Calculated properties

## rhombohedral ordered Al2Si0.5Ge1.5O7 (R-3m)
r2SCAN meta-GGA results
density: 4.847 g/cm³
mean distance to the nearest neighbour: 1.854 Å
lattice constant a: 6.614 Å
lattice constant c: 15.68 Å
mean distance from the Al site to its first shell of neighbours: 2.159 Å

## tetragonal ordered InSb0.5P0.5 (P-4m2)
DFT (PBEsol) results
mean lattice thermal conductivity at 300 K: 12.17 W/(m K)
lattice thermal conductivity across the c axis at 300 K: 13.00 W/(m K)
lattice thermal conductivity along the c axis at 300 K: 10.52 W/(m K)
mean lattice thermal conductivity at 300 K with a single isotope of each element: 12.22 W/(m K)

## CsNaHgSe2 (I-4m2), on the lattice of CsNaHgTe2
WC results
remark: without LO-TO splitting
highest zone-center phonon frequency: 204 cm⁻¹

## tetragonal strontium manganese tin oxide (Sr2MnSnO6) (I4/m), lattice fixed to that of Sr2TiSnO6
HSE06 hybrid DFT results
lowest optical phonon at the zone centre (negative if imaginary): -30.71 cm⁻¹

## orthorhombic intermetallic SrScZn4 (Pmmm), lattice fixed to that of CaScZn4
HSE06 hybrid DFT results
density of states within about 0.2 eV of the Fermi level: 0.457 states/eV per atom

## rhombohedral NaPSe2 (R-3m)
rMGGAC results
remark: doubtful
hole mass (harmonic mean over directions): 0.689 m_e

## monoclinic CaGa2NP3Si (Cm)
DFT (PBEsol) results
hole mass (harmonic mean over directions): 0.564 m_e
shear modulus (Hill average): 40.49 GPa
Young's modulus (Hill average): 103.5 GPa
highest zone-centre vibration of the computed cell: 802.2 cm⁻¹
Poisson's ratio (Hill average): 0.279
longitudinal speed of sound in a polycrystal: 6.045 km/s

## tetragonal SbSeY (I4/mmm)
WC results
density of states within about 0.2 eV of the Fermi level: 0.074 states/eV per atom

## tetragonal rubidium copper sulfide (RbCu4S3) (P4/mmm), lattice fixed to that of KCu4S3
DFT (PBEsol) results
density of states within about 0.2 eV of the Fermi level: 0.470 states/eV per atom

## hexagonal niobium tungsten ruthenium carbide (NbWRuC) (P-6m2)
DFT (PBEsol) results
resistivity at 300 K: 34.0 μΩ cm

## monoclinic intermetallic IrPt2 (C2/m)
HSE06 hybrid DFT results
volume: 14.7 Å³ per atom

## SnO2 (C2/m)
HSE06 hybrid DFT results
calculated smallest direct gap: 3.641 eV
lab value: SnO2 (P42/mnm): band gap = 3.6 eV (300 K, optical)